Task: estimate the LDA result for AgHg2GaSe4 (I-42m).
Answer: average volume per atom 26.2 Å3/atom

Q: What does r²SCAN give for phenacite-type trigermanium tetranitride (biaxial ε∥ = -3%, (10-10) plane)?
A: The frequency of the lowest Γ-point optical mode (negative values denote imaginary frequencies) is 111.5 cm-1, the mean high-frequency relative permittivity is 4.680 and the directionally averaged long-wavelength refractive index is 2.163.
As measured, unstrained Ge3N4 (Fd-3m) has a refractive index of 2.4 (Brillouin scattering combined with laser ultrasonics).

Q: What does PET-OMat-S (machine-learned potential) give for MgZrIrIn (F-43m) (biaxial ε∥ = -1.5%, (001) plane)?
A: The frequency of the lowest Γ-point optical mode (negative values denote imaginary frequencies) is 128.0 cm-1.

Q: What does MACE-MPA-0 (machine-learned potential) give for Sn3Ge3Si2 (P3m1)?
A: The average volume per atom is 26.7 Å3/atom.